YbNi4Cd (F-43m): theory against experiment

### Lattice constant a
| source | value | notes |
|---|---|---|
| DFT (r2SCAN) | 6.93 Å | calculated |
| DFT (PBEsol) | 6.892 Å | calculated |
| experiment | 6.983 Å | - |
| experiment | 6.975 Å | single crystal, 295 K, powder XRD with Si standard |